DFT results

Formula, Symmetry, Case, Method, Remark, Result, experiment
Ru3In2B2, Cmmm, -, optB88-vdW, -, DOS within ~0.2 eV of EF 0.596 states/eV per atom, -
intermetallic Zr3Ti3GaBi2, #189, -, r²SCAN, -, DOS within ~0.2 eV of EF 0.269 states/eV per atom, -
intermetallic PtCu3Al3, #160, -, OFR2, -, DOS within ~0.2 eV of EF 0.362 states/eV per atom, -
La2NBi, P4/nmm, -, AM05, -, DOS within ~0.2 eV of EF 0.141 states/eV per atom, -
intermetallic CoPt6In, #123, -, r²SCAN, not the ground state, DOS within ~0.2 eV of EF 0.767 states/eV per atom; spin polarization around the Fermi energy 4.49 %; largest single-site spin moment (m_max) 2.356 μ_B, -
Pd2Ge3 (palladium germanide), #194, -, r²SCAN, -, DOS within ~0.2 eV of EF 0.333 states/eV per atom, -
intermetallic RuNi3, #221, in the unit cell of RuPd3, r²SCAN, -, DOS within ~0.2 eV of EF 0.850 states/eV per atom; mean magnitude of the group velocity on the Fermi surface 2.743 10⁵ m/s; spin polarization around the Fermi energy -69.00 %; Voigt–Reuss–Hill shear modulus 43.93 GPa; isotropic Young's modulus in the Voigt–Reuss–Hill (VRH) scheme 105.8 GPa; elastic stiffness constant C11 109.0 GPa, -
intermetallic TaCo2Al, #225, -, BLYP, -, DOS within ~0.2 eV of EF 0.381 states/eV per atom; mean magnitude of the group velocity on the Fermi surface 3.069 10⁵ m/s; spin polarization around the Fermi energy 27.29 %; largest single-site spin moment (m_max) 0.992 μ_B, ordered moment = 0.75 μB (for Co)